1. Al5Ga2P6As (R3m, #160): SCAN+rVV10 calculated band gap 1.59 eV
2. C10H10Cl4N2Pt (C2/m, #12), pressurized to 6 GPa: HSE06+D3(BJ) calculated band gap 2.14 eV
3. V5MnFe4 (P4/mmm, #123), biaxially strained by -1.5% in the (001) plane: PBEsol+SOC calculated band gap 0.00 eV
4. Nb2RuIrO8 (Imm2), +1.5% biaxial strain in the (001) plane: HSE06 calculated band gap 1.41 eV
5. LuTaS4 (P2/c, #13): rSCAN calculated band gap 1.24 eV
6. Ta2MnRu (P4/mmm, #123): r²SCAN calculated band gap 0.00 eV
7. LiTi2C (R-3m, #166): r²SCAN calculated band gap 0.00 eV
8. FrCsPtH2 (P4/mmm, #123): SCAN+rVV10 calculated band gap 1.45 eV
9. LuNbSe4 (C2/c, #15), biaxially strained by +1% in the (001) plane: MGGAC calculated band gap 0.30 eV
10. RbBeP (P63/mmc, #194): RS-DDH calculated band gap 1.71 eV
11. NiPd5Si3 (I-4m2, #119): r²SCAN calculated band gap 0.00 eV
12. In2AsSb (P4/nmm, #129), orthorhombic Pmmn starting cell: GGA-PBEsol calculated band gap 0.00 eV [observed: InAs0.50Sb0.50 (alloy, zinc blende, F-43m): band gap 0.11 eV (film, 5 K, magneto-infrared transmission)]